Simulation summary

CdPt2Al (P4/mmm); GGA-PBEsol; C13 155.0 GPa; C33 227.7 GPa; C44 59.66 GPa; Poisson's ratio (Voigt–Reuss–Hill average) 0.362; polycrystalline longitudinal elastic wave velocity v_l 4.191 km/s; polycrystalline transverse sound velocity 1.949 km/s
La₂Rh₄FeP₃ (P4̄m2, No. 115); AM05 (remark: doubtful: it includes the strain energy of another functional's geometry); E_form -0.99 eV atom⁻¹
MoPt₅Cu₄ (P4/mmm, No. 123); r²SCAN; C33 259.8 GPa; C44 110.8 GPa; Poisson's ratio (Voigt–Reuss–Hill average) 0.332; polycrystalline longitudinal elastic wave velocity v_l 4.601 km/s; polycrystalline transverse sound velocity 2.307 km/s; Debye temperature Θ_D from the average sound velocity 321.2 K
TiNbRu₄Co₂ (Pmm2, No. 25); r²SCAN; mean atomic volume 13.4 Å^3/atom
ZrSn3Te8 (Cm); r²SCAN+D3(BJ); E_form -0.35 eV atom⁻¹
Ba₄Sr₆NiPd (Pmmm, No. 47); MACE-MPA-0 (machine-learned potential); bulk modulus K 14 GPa
In₂SnS₄ (Cmcm, No. 63); MACE-MPA-0 (machine-learned potential); mean atomic volume 22.8 Å^3/atom
URu₂Si₂ (I4/mmm, No. 139); OFR2 (remark: not the ground state; doubtful); mean atomic volume 16.2 Å^3/atom [expt.: volume = 16.40 Å³/atom (diffraction)]
CaSc2In4 (I4/mmm); r²SCAN; mean density of states in a window of roughly ±0.2 eV centred on E_F 0.742 states/eV per atom; Hill shear modulus 33.22 GPa; polycrystalline Young's modulus (Hill) 83.84 GPa; C11 105.1 GPa; C12 45.27 GPa; C13 36.55 GPa
Hf₃Sn (Pm3̄m, No. 221); SCAN; reflectance R at λ = 589 nm 55.67 %; refractive index at 589 nm 2.678; optical extinction coefficient at a wavelength of 589 nm 3.261; refractive index at 193 nm 2.030; optical extinction coefficient at a wavelength of 193 nm 2.632
LaWO₄ (C2/c, No. 15); r²SCAN; theoretical density 7.851 g/cm3; average nearest-neighbor distance ⟨d_NN⟩ 1.993 Å; a-axis lattice constant 6.995 Å; b-axis lattice constant 11.62 Å; unit cell dimension c 5.122 Å; cell angle beta (conventional cell) 128.2 degrees
C₁₀H₁₂N₄O₅Te (P1, No. 1); r²SCAN+D3(BJ); mean atomic volume 9.5 Å^3/atom
C₂₂H₂₅Br₂NO₂S₂Sn (P1̄, No. 2); HSE06+D3(BJ); E_form -0.09 eV atom⁻¹
NbZr₂N (Immm, No. 71); MACE-MPA-0 (machine-learned potential); min. optical phonon freq. at Γ (imag. as negative) 124.8 cm⁻¹
C₂₈H₁₂F₄N₄O₂S₂ (P1̄, No. 2); r²SCAN+D4 (remark: doubtful); hole effective mass (harmonic mean over directions) 1.656 m₀
CaPdSn₂ (Cmcm, No. 63), under 2 GPa pressure; GGA-PBEsol; mean density of states in a window of roughly ±0.2 eV centred on E_F 0.337 states/eV per atom
CaF₂ (P6₃/mmc, No. 194), under 12 GPa pressure; HSE; a-axis lattice constant 3.812 Å; unit cell dimension c 5.171 Å; theoretical density 3.984 g/cm3; average nearest-neighbor distance ⟨d_NN⟩ 2.318 Å; min. F–1NN distance 2.201 Å; longest F bond length in the first coordination shell 2.586 Å [expt.: CaF2 (fluorite, Fm-3m) at ambient pressure: density = 3.2 g/cm³ (colorless)]
Cu₃AsSe₄ (Amm2, No. 38); TM; mean density of states in a window of roughly ±0.4 eV centred on E_F 0.550 states/eV per atom
Cd2SnGeSb4 (Ama2); r²SCAN; E_form 0.00 eV atom⁻¹
ZnGe2O5 (C2/c); HSE; calculated smallest direct gap 3.979 eV
Ga₃Al₃N₅P (Pmm2, No. 25), -0.5% strain applied along the [010] axis; r²SCAN; mean atomic volume 12.1 Å^3/atom
SrNi₂Si₂ (I4/mmm, No. 139); vdW-DF3-opt2; mean density of states in a window of roughly ±0.2 eV centred on E_F 0.615 states/eV per atom
Ti2C (P-3m1); GFN1-xTB (tight binding); bulk modulus K 206 GPa
Cu₃SbS₄ (P4̄3m, No. 215), ordered P4̄2m structure; HSE (remark: doubtful: it includes the strain energy of another functional's geometry); E − E(P4̄3m ordering) 0.023 meV/atom
CdSe (P42/mnm), +3% biaxial strain in the (100) plane; GGA-PBEsol (remark: doubtful: two programs disagree under PBEsol); energy relative to the unstrained structure 7.114 meV/atom
AlNb₃ (Immm, No. 71); MACE-MPA-0 (machine-learned potential); E_form -0.15 eV atom⁻¹ [expt.: AlNb3 (Pm-3n): formation enthalpy = -77 kJ/mol (powder, 298 K, Knudsen effusion vapour pressure)]
Ti₂NbVO₈F₂ (Cm, No. 8); r²SCAN; E_form -3.07 eV atom⁻¹
MnAu3 (Pm-3m); SevenNet-l3i5 (machine-learned potential) (remark: not the ground state); Hill shear modulus 22.31 GPa; polycrystalline Young's modulus (Hill) 63.31 GPa; C11 154.8 GPa; C12 116.9 GPa; C44 24.89 GPa; Poisson's ratio (Voigt–Reuss–Hill average) 0.419
SnBeS2 (R-3m), at 1.5 GPa; r²SCAN; a-axis lattice constant 3.560 Å; unit cell dimension c 19.22 Å; theoretical density 4.528 g/cm3; average nearest-neighbor distance ⟨d_NN⟩ 2.505 Å; mean bond length between the Sn site and its 6 nearest neighbours 2.864 Å
Nb₄Co₃Ni₃Cu₂ (Pm, No. 6), (001) biaxial strain, ε = -0.8%; HSE (remark: doubtful: this method may have relaxed the cell to another structure than the given one); mean density of states in a window of roughly ±0.4 eV centred on E_F 0.785 states/eV per atom
Pt₂NiCo₃ (C2/m, No. 12); TASK; calculated energy gap 0.00 eV
C₁₈H₁₆N₄O₂ (P1̄, No. 2), under 6 GPa pressure; DD-RSH-CAM; calculated smallest direct gap 3.234 eV